LAK gives a (11-20)-oriented surface of CaZrO3 (calcium zirconium trioxide) in P3m1 (7.1 Å thick layer) (remark: doubtful: it includes the strain energy of another functional's geometry) a specific surface energy of 1.1 J/m2.

GGA-PBEsol predicts that Si2GeC in I212121 has a B_0 of 129 GPa.

HSE gives Ge15Si in P3m1 a calculated widest band gap in the vicinity of the Fermi level of 0.374 eV and a calculated HOMO-LUMO gap of 0.374 eV.

PET-OMAD-S+D3(BJ) (machine-learned potential) predicts that Mg3I5Cl in P31m has a Hill-averaged shear modulus G_H of 12.87 GPa, a Hill-averaged Young's modulus of 32.07 GPa, a maximum zone-centre vibrational frequency of the computational cell of 283.9 cm⁻¹, an alloy formation enthalpy from the P-3m1 parent compounds MgI2 and MgCl2 of 17.29 meV/atom and a polycrystalline Poisson's ratio ν (Hill average) of 0.246.

When BaSnO3 (Pm-3m) is measured, the volume is 13.87 Å³/atom (diffraction). PW91 predicts that cubic BaSnO3 in Pm-3m has an atomic volume of 14 Å³ per atom.

B3LYP predicts that rock-salt magnesium monosulfide in Fm-3m has a calculated bandgap of 4.2 eV.

GGA-PBE predicts that a (010)-oriented ZrTiGe2 surface in Amm2 (7.7 Å thick layer) has a density of electronic states g(E) within roughly 0.2 eV on either side of the Fermi level of 0.789 states/eV per atom.

optB88-vdW gives HfZrS2Se2 in Cm a formation energy from the elements of -1.6 eV atom⁻¹.

WC predicts that neutral zinc on the cadmium site in CdZnS2 in P-4m2 (32-site supercell) has a calculated widest band gap in the vicinity of the Fermi level of 1.488 eV and a calculated HOMO-LUMO gap of 1.488 eV.

r2SCAN+rVV10 predicts that lead substituting for indium in InAlO3 in R32 (substituted fraction x = 1/8) (remark: doubtful: it includes the strain energy of another functional's geometry) has a substitution energy E_sub of 3.2 eV.

r²SCAN predicts that a neutral oxygen vacancy (site 1 of 2) in SrTiO3 (strontium titanium trioxide) in P4/mmm ((001)-oriented, in-plane biaxial strain of +1.5%, supercell size 30 atoms) (remark: doubtful: the moment doesn't fit the electron count, so bands are partly filled on this k-mesh) has a total spin magnetic moment of the cell of 1.849 Bohr magnetons and a maximum site-projected spin moment of 0.181 Bohr magnetons.

GGA-PBEsol gives a nanosheet of SnPbPt2S3Se5 (remark: doubtful: it includes the strain energy of another functional's geometry) an alloy formation energy referenced to the corresponding Sn2Pt2S3Se5 and Pb2Pt2S3Se5 sheets of 2.047 meV/atom.